DFT results

crystal & space group & system & functional & result & experiment \\
\hline
InAl3P4 & Amm2 & -1% biaxial strain in the (100) plane & evGW0@PBEsol & theoretical band gap 2.1 eV & - \\
AuLaCaSSe2 & Cmcm & - & GAM & theoretical band gap 1.2 eV & - \\
TiFe4Ir & F-43m & -2.4% uniaxial strain along [001] & DFT (PBEsol) & density 10.89 g/cm³; mean NN distance 2.426 Å; shortest bond length from Ir to its first coordination sphere 2.682 Å; distance from iridium to the furthest atom in its first coordination sphere 2.842 Å; strain averaged over the two transverse directions 0.828 % & - \\
C16H10HgN4S4 & C2 & - & HSE06+D3 & length of lattice vector a 23.21 Å; lattice constant b 5.071 Å; cell parameter along the c axis 8.086 Å; density 2.164 g/cm³; mean NN distance 1.258 Å; cell angle beta (conventional cell) 108.8 degrees & a = 23.066, b = 5.003, c = 8.022 Å (single crystal, 105 K, single-crystal diffraction, on the paper's own axes) \\